InGaNAs [R3m], (11-20)-oriented surface, 9.3-Å-thick slab | TM | computed direct band gap: 0.204 eV
Rb₂MgHF₃ [Immm], (100)-oriented surface, 4.0-Å-thick slab | LDA | computed direct band gap: 3.838 eV
Sr₄O₃F₂ [C2/m], (110)-oriented surface, 10.2-Å-thick slab | LDA | computed direct band gap: 2.084 eV
CsAlH2 [Cmcm], (100) surface, 14.8 Å film | N12-SX | computed direct band gap: 0.686 eV
Zr₂Se₃Te [Cm], nanosheet, layer count 1 | HSE03 | computed direct band gap: 0.470 eV
Tl₂Se₅ [C2/m] | HSE06 | computed direct band gap: 1.005 eV
KNa₂VSe₄, (100)-oriented film, ~11 Å thick, indexed on the ordered crystal's axes | HSE06 | computed direct band gap: 1.904 eV
AcLaS₄ [Cm], (010)-oriented surface, 7.7-Å-thick slab | HSE06 | computed direct band gap: 2.594 eV
Bi₂InO₄F [C2/m], (010)-oriented surface, 6.8-Å-thick slab | PBEsol | computed direct band gap: 2.101 eV
La₂PAs [P4/mmm], (110)-oriented surface, 12.1-Å-thick slab | HSE06 | computed direct band gap: 0.177 eV
In₃Ga₂AsSb₄ [Imm2], (100)-oriented surface, 6.7-Å-thick slab | HSE06 | computed direct band gap: 0.756 eV
Li₂PbGeSe₄ [I-42m] | GW (G0W0@r2SCAN) | computed direct band gap: 2.325 eV
LiBC [P6₃/mmc], (11-20)-oriented surface, 5.5-Å-thick slab | HSE06@PBE | computed direct band gap: 1.421 eV
ZrTiTe3 [P21/m], (010) surface, 3.8 Å film | HSE06 | computed direct band gap: 0.509 eV
Ca₂GeP₂ [Cmc2₁] | r2SCAN+D3(BJ) | computed direct band gap: 0.856 eV
In2Te3 [R-3c], (10-11) surface, 6.1 Å film | HSEsol | computed direct band gap: 1.472 eV [expt.: bulk In2Te3 (F-43m): smallest direct gap = 1.14 eV (298 K)]
GaSe₂ [P-1] | HISS | computed direct band gap: 1.695 eV
Mg₂BN₂Br [C2/c], (001)-oriented surface, 12.2-Å-thick slab | HSE06 | computed direct band gap: 4.271 eV
MgCdZnTe3, (010) film, about 9 Å thick (on the ordered crystal's own axes), with S for the outermost Te | HSE06 | computed direct band gap: 2.323 eV
BaGaAlTe₄ [P4/nbm], (100)-oriented surface, 4.2-Å-thick slab | HSE12 | computed direct band gap: 2.925 eV
Ga₄NP₂Sb [P3m1], (11-20)-oriented surface, 3.8-Å-thick slab | PBEsol | computed direct band gap: 1.915 eV
monoclinic RuP₄ | GW (G0W0@r2SCAN) | computed direct band gap: 1.390 eV [expt.: band gap = 0.38 eV (r, CdP4 type, powder, 300 to 500 K, thermal gap, twice the resistivity activation energy, resistivity vs temperature)]
Ga₂Te₅ [I4/m] | LDA | computed direct band gap: 0.938 eV [expt.: Ga2Te5 (I4/m): smallest direct gap = 1.36 eV (film, optical absorption corrected for scattering)]
Al₅As₃Sb₂ [Imm2], (100)-oriented surface, 8.3-Å-thick slab | SCAN | computed direct band gap: 1.275 eV